Simulation summary

| crystal | symmetry | case | theory | remark | calculated band gap [eV] | expt. |
|---|---|---|---|---|---|---|
| TaNb3 | Fm-3m | (110) surface, 7.0 Å film | r²SCAN | - | 0.00 | - |
| SiC | P-6m2 | sheet, 4 layers | LAK | - | 2.18 | bulk SiC (α (hexagonal), P63mc): band gap = 2.9 eV |
| alpha-WB | I41/amd | (110) surface, 5.6 Å film | PBE | - | 0.00 | bulk WB (I41/amd): band gap = 0 eV (a metal, no gap) |
| ScSbSe2Te | No. 160 | - | PBEsol | - | 0.47 | - |
| In | - | (110) film, ≈13-Å-thick layer | PBE | - | 0.00 | - |
| Sr2ZrTiO6 | No. 225 | - | GW (G₀W₀@PBE) | - | 4.19 | - |
| LiBiCl4 | No. 12 | sheet, 1-layer | LDA (VWN) | - | 2.74 | - |
| BaSrTi2O6 | No. 123 | - | revPBE | - | 1.80 | Ba0.5Sr0.5TiO3 (alloy, Pm-3m): optical gap = 3.2 eV (film, spin-coated at 8000 rpm on Si, annealed at 850 C, Tauc plot from reflectance) |
| α-PbO2-type GeO2 (001) surface | - | slab thickness = 9.7 Å | PBE | - | 2.22 | bulk GeO2 (rutile, P42/mnm): band gap = 4.68 eV (10 K, optical absorption) |
| rhombohedral WS2 | - | sheet, 1-layer | r2SCAN+D3(BJ) | - | 1.97 | WS2 (R3m): optical gap = 1.95 eV (film, 1 layer, 295 K, micro-photoluminescence peak) |
| rhombohedral CdSnO3 | - | - | HSEsol | - | 2.37 | band gap = 3.07 eV (ilmenite) |
| Pb2CGe (11-20) surface | No. 160 | slab thickness = 8.1 Å | PBEsol | doubtful: the cells may differ in a second way, such as a distortion that only some of them made, so their differences needn't come from the stated change | 0.00 | - |
| fluorite-type TiH2 (110) surface | - | slab thickness = 10.8 Å | PBEsol | - | 0.00 | bulk TiH2 (Fm-3m): band gap = 0 eV (metallic, no gap) |
| antifluorite Li2Se | No. 225 | - | r²SCAN | - | 3.48 | - |
| In2AlPAs2 | Cm | - | rSCAN | - | 0.89 | - |
| SrSnS3 | Pnma | (010) surface, 3.9 Å film | HSE06@PBE | - | 3.73 | - |